Computed values

With r²SCAN+SOC, we obtain for TaSnSe$_2$ (No. 187) (ε_[1-100] = -1.5%, uniaxial) a theoretical band gap of 0.0 eV.

With LDA, we obtain for Ga$_2$Al$_3$P$_3$Sb$_2$ (No. 44) a directional harmonic mean hole mass ⟨1/m$_h$*⟩⁻¹ of 0.196 m₀.

With PET-MAD-S 1.6+D3(BJ) (machine-learned potential), we obtain for Li2CaMgBrCl5 (P1) an E$_{form}$ of -2.3 eV atom⁻¹.

Calculations on V$_3$Mn$_2$Pd (No. 123) with r2SCAN yield a density of states N(E) averaged over approximately E$_F$ ± 0.4 eV of 0.718 states/eV per atom and a maximum zone-centre vibrational frequency of the computational cell of 350.0 cm^-1.

With r2SCAN, we obtain for SrO$_2$ (No. 205) an atomic volume of 16 Å^3/atom. Experiment gives SrO2 (I4/mmm) a volume of 13.76 Å³/atom (diffraction).

With PBEsol, we obtain for ScPd$_2$Au (No. 123) a second-order elastic constant C$_{13}$ of 132.9 GPa, a second-order elastic constant C$_{33}$ of 247.0 GPa, a second-order elastic constant C$_{44}$ of 89.58 GPa, a Drude ħω_p (rms average over x, y and z) of 2.664 eV, an intraband plasma energy for polarisation parallel to the basal plane of 2.643 eV and a c-axis Drude plasma frequency of 2.706 eV.

Calculations on FePtCoNi$_5$ (No. 123) with r2SCAN yield a density of states N(E) averaged over approximately E$_F$ ± 0.2 eV of 0.887 states/eV per atom, a spin polarization P close to the Fermi level of -67.39 % and a maximum local spin moment of 3.159 μ_B.

Calculations on SrSnSeTe (No. 25) with PBEsol yield an E$_{form}$ of -1.1 eV atom⁻¹.

Calculations on CsGaH$_4$ (No. 216) with PBEsol (remark: without LO-TO splitting) yield an ω$_{max}$(Γ) of 1778 cm^-1.

With HSE06, we obtain for SrO$_3$ (No. 41) (at a pressure of 5 GPa) a theoretical band gap of 4.6 eV.

With HSE06, we obtain for Fe$_2$Pd$_3$Au (No. 123) an atomic volume of 15 Å^3/atom.

Calculations on AlSb$_2$O$_4$Br (No. 123) with TASK yield a strong-absorption edge at α = 10 × 10⁴ cm⁻¹ of 4.102 eV, a reflectance R at λ = 589 nm of 15.49 %, a refractive index at 589 nm of 2.298, an extinction coefficient at 589 nm of 0.000, a refractive index at 193 nm of 2.978 and an extinction coefficient at 193 nm of 1.959.

With PBEsol, we obtain for Sc$_6$TeO$_{12}$ (No. 148) a maximum zone-centre vibrational frequency of the computational cell of 730.1 cm^-1.

With r2SCAN, we obtain for ZrAgGa (No. 12) an E$_{form}$ of -0.4 eV atom⁻¹.

With PET-OMAD-S (machine-learned potential), we obtain for β-RbSiH$_3$ an E$_{form}$ of -0.2 eV atom⁻¹.

With PBEsol, we obtain for Sc$_2$CuGa$_3$ (No. 25) a theoretical band gap of 0.0 eV.